Computed values

[DFT-PBEsol] BaTeSeS in Pmm2: calculated energy gap = 0.00 eV
[WC] Pt3Pd6TlCd2 in C2/m: calculated energy gap = 0.00 eV
[DFT-PBEsol] LaGaZn in C2/m, in the LaGaAl lattice: calculated energy gap = 0.00 eV
[B3LYP] AlTe in R3m: calculated energy gap = 2.09 eV
[DFT-HSE06] CaZnCN in P4/nmm: calculated energy gap = 0.00 eV
[MS-PBEl] HfV2Si6 in C222: calculated energy gap = 0.00 eV
[HSE03+SOC] ZrTiTe4 in P2/m, -3% uniaxial strain along [001], other dimensions held: calculated energy gap = 0.00 eV
[evGW@r2SCAN] CdSnZn2Te4 in I-4, uniaxially strained by +1.5% along [001]: calculated energy gap = 1.21 eV
[DFT (LDA)] MoCuAl2 in P4/mmm: calculated energy gap = 0.00 eV
[DFT-PBEsol] K2InCl5 in C2: calculated energy gap = 3.57 eV
[optB86b-vdW] MoPd3Zn2 in P4/mmm: calculated energy gap = 0.00 eV
[DFT-HSE06] titanium orthosilicate (TiSiO4) in I-4: calculated energy gap = 5.94 eV
[optB86b-vdW] YW2B6 in P6/mmm: calculated energy gap = 0.00 eV
[DFT-HSE06] Ge3Sb2S6 in R3m: calculated energy gap = 0.00 eV
[B3LYP] elemental bromine (Br) in R-3m: calculated energy gap = 2.44 eV
[DFT-HSE06] Ca4Au4Sb3As in Imm2: calculated energy gap = 0.00 eV
[DFT-HSE06] Hf2ZrTi3N6 in C2/m, uniaxially strained by -0.8% along [100]: calculated energy gap = 0.00 eV
[LAK] Al3N2Sb in I-4m2: calculated energy gap = 0.00 eV
[DFT (LDA)] Si2CGe in Pmn2_1, uniaxially strained by +1.2% along [010]: calculated energy gap = 0.00 eV
[optB88-vdW] Rb2LiIrCl6 in I4/m: calculated energy gap = 1.45 eV
[DFT-HSE06] Pb5C4Ge in I-4m2: calculated energy gap = 0.00 eV
[r2SCAN+D4] thortveitite-type lutetium disilicate, -1.5% isotropic strain within the (100) plane: calculated energy gap = 5.27 eV [experiment: unstrained Lu2Si2O7 (C2/m): optical gap = 7.15 eV (10 K, exciton peak in synchrotron VUV luminescence excitation)]
[DFT-HSE06] ScAl2N3 in I-4m2: calculated energy gap = 3.63 eV
[r2SCAN+D3(BJ)] Cs2AuI in P4/mmm: calculated energy gap = 2.60 eV